First-principles data

Compound & Space group & Case & Theory & Remark & Result & lab value \\
\hline
CaFe$_{4}$(AsO$_{4}$)$_{2}$(SO$_{4}$)$_{4}$ & P1 & - & r²SCAN+rVV10 & - & shear modulus 36 GPa; Young's modulus 89 GPa & - \\
NaBa8Sr6Gd(O2)16 & P1 & - & r²SCAN & the magnetic order is undecided & largest atomic moment 6.86 μB; magnetisation 0.11 T; lead of parallel spins over the best other order 0.0 meV per magnetic atom & - \\
MgCo$_{2}$N$_{2}$ & P$\bar{3}$m1 & - & r²SCAN & - & volume 9.1 Å³ per atom & - \\
BiSbSe$_{2}$S$_{2}$ & Cmc2$_{1}$ & - & vdW-DF-cx & - & energy of formation -0.28 eV per atom & - \\
RbKLiAlAs$_{2}$ & Pbcm & (100) surface plane & r²SCAN+rVV10 & - & semilocal ionisation energy 1.65 eV; semilocal electron affinity -0.59 eV & - \\
HfV$_{2}$O$_{7}$ & Pa$\bar{3}$ & - & r²SCAN+U & - & volume 17.5 Å³ per atom & volume 16.77 Å³/atom (diffraction) \\
MgGeP2 & Pna21 & - & r²SCAN & - & volume 22.1 Å³ per atom & - \\
Sr$_{2}$ZnHfO$_{5}$ & Ima2 & - & HSE & - & computed band gap 4.57 eV & - \\
ScMnP & Cmcm & - & r²SCAN & - & density 4.42 g/cm³; energy above competing phases 50 meV/atom; cohesive energy 4.63 eV/atom; states at Fermi level 0.48 per eV per atom & - \\
RbYU$_{2}$O$_{8}$ & R$\bar{3}$m & - & HSE & - & computed least direct gap 3.86 eV & - \\
CuAu-ordered Ga$_{0.5}$Al$_{0.5}$As & P$\bar{4}$m2 & Be-for-Al substitution (BeAl) & a hydrogen-like model (on r²SCAN's band mass) & a hydrogen-like estimate & defect's deepest level, from the nearer band edge 0.04 eV; dopant acceptor level above the valence-band top 0.04 eV & - \\
YGaTe & P-3m1 & - & r²SCAN & - & bulk modulus 25 GPa & - \\